Simulation summary

hexagonal ordered Co2Ge0.5Si0.5 in P-6m2, pressurized to 2.5 GPa by AM05 => volume 10.6 Å³ per atom
zinc-blende AlAs by PBE => volume 23.6 Å³ per atom; vs experiment: volume = 22.67 Å³/atom (diffraction)
Nb2S5 in I4/mmm by LDA => volume 33.1 Å³ per atom
tetragonal Al2CuIr in P4/mmm by MACE-MPA-0 (machine-learned potential) => volume 13.4 Å³ per atom
monoclinic ordered Mg0.25Zn0.75O in Cm, uniaxial [001] strain of -1% by PBEsol => volume 11.8 Å³ per atom
tetragonal CuMgPI in P4/mmm by r2SCAN => volume 20.7 Å³ per atom
orthorhombic Al3PAsSb in Imm2 by PBE+D3 => volume 24.5 Å³ per atom
trigonal Zn3CdMg2O6 in P3m1 by PBEsol => volume 10.1 Å³ per atom
alpha-cristobalite GeO2 in P41212 by PBEsol => volume 14.7 Å³ per atom; vs experiment: GeO2 (P42/mnm): volume = 9.21 Å³/atom (diffraction)
tetragonal ordered In0.5Ga0.5Bi in P-4m2 by PBE+D3(BJ) => volume 35.0 Å³ per atom
orthorhombic MoW2NbS8 in Pmm2 by PBE+D3(BJ) => volume 17.6 Å³ per atom
trigonal Ga3PSb2 in P3m1, uniaxial [11-20] strain of +2% by PBEsol => volume 25.9 Å³ per atom
cubic perovskite PbSnO3 in Pm-3m by r2SCAN => volume 13.5 Å³ per atom; vs experiment: PbSnO3 (Fd-3m): volume = 15.39 Å³/atom (diffraction)
trigonal Ga6PN5 in P31m by PBEsol => volume 12.6 Å³ per atom
rhombohedral GaInPAs in R3m by PET-MAD-S 1.6 (machine-learned potential) => volume 24.3 Å³ per atom
monoclinic Pt3HfSi4 in Pm by r2SCAN => volume 16.0 Å³ per atom